DFT results

WC run on alpha′-Ag3In [Pm-3m] (remark: doubtful: it includes the strain energy of another functional's geometry) finished: ΔE relative to P-6m2 = -81.29 meV atom⁻¹
Stillinger-Weber (force field) run on Hg3SSeTe [P3m1] (remark: without LO-TO splitting) finished: highest-frequency Γ mode without LO–TO splitting = 329 1/cm
LDA run on CuAu-type Ga0.5In0.5P finished: cell volume per atom = 22 Å³/atom
LDA run on ordered AlSe0.5S0.5 [P3m1, no. 156] finished: cell volume per atom = 22 Å³/atom
HSE06@PBE run on Ga2AlP3 [Cm] finished: calculated smallest valence-to-conduction band gap at the same k-point = 2.507 eV
PBE run on PtAg2H2 [Immm, no. 71] finished: electronic DOS in a window of about ±0.2 eV centered on the Fermi energy = 0.143 states/eV per atom
MACE-MPA-0 (machine-learned potential) run on Sr3ZrTiO7 [I4mm, no. 107] finished: cell volume per atom = 14 Å³/atom
WC run on HgS [P63mc, no. 186] finished: lowest optical-branch frequency at the BZ center (negative for an imaginary mode) = 18.48 1/cm
PBE run on CaAgAs [P-62m, no. 189], +0.8% biaxial strain parallel to (0001) (remark: without LO-TO splitting) finished: highest-frequency Γ mode without LO–TO splitting = 222 1/cm
PET-OMAD-S (machine-learned potential) run on ordered PtSi0.75Ge0.25 [Pm, no. 6], (001)-plane biaxial strain: +3%, cell clamped out of plane finished: strain energy = 30.68 meV atom⁻¹, ⟨σ_∥⟩ (tension positive) = 9.883 GPa
PBE run on Li2CdSnGe2 [R3m, no. 160] finished: E_form = -0.2 eV per atom
PBE run on BaTiO2S [Pm, no. 6], uniaxial [010] strain of -1.6% finished: cell volume per atom = 19 Å³/atom
HSE06@PBE run on ordered ZnS0.5Se0.5 [P-4m2, no. 115], (001)-plane biaxial strain: -2.4%, cell clamped out of plane finished: calculated band gap = 2.9 eV
PBE run on SnZnPCl, atomically thin sheet finished: average distance from each atom to its closest neighbor = 2.593 Å, thickness d from the bottommost to the topmost atom = 4.082 Å, cell parameter a = 4.246 Å, ⟨d_NN⟩ (Sn site, 4-fold coordination) = 2.765 Å
PBE run on Gd2O3 [P-3m1, no. 164], in the La2O3 lattice (remark: without LO-TO splitting) finished: highest-frequency Γ mode without LO–TO splitting = 404 1/cm [expt.: unstrained Gd2O3 (Ia-3): highest zone-centre phonon = 569 cm⁻¹ (powder, Raman)]
PBEsol run on HfZr2N3 [P-3m1, no. 164] finished: cell volume per atom = 12 Å³/atom